First-principles data

Calculations on BaGa₂As₂O₇ [R32, No. 155] with r2SCAN shifted to the HSE06 gap yield a direct absorption onset at α = 1 μm⁻¹ of 5.55 eV, a theoretical onset–gap separation (E_onset − E_gap) of 0.14 eV, a direct absorption onset at α = 10 μm⁻¹ of 5.56 eV, a direct absorption coefficient at 589 nm of 0.00 per μm and a η_max of an ideal 0.5 μm thick solar cell (direct transitions only) of 0.0 %.
In the lab, CuInS2 (I-42d) shows an electron mass of 0.16 m_e. With r2SCAN, we obtain for chalcopyrite copper indium disulfide an effective mass of electrons in the (001) plane of 0.097 m_0 and a m_e* along c of 0.10 m_0.
Calculations on CrPSe₃S [C2/m, No. 12] with HSE06 yield a theoretical minimum direct energy gap of 1.44 eV.
With r2SCAN, we obtain for orthorhombic lanthanum gallium oxide an elastic constant C44 of 104 GPa, an elastic constant C55 of 74.4 GPa and an elastic constant C66 of 96.7 GPa.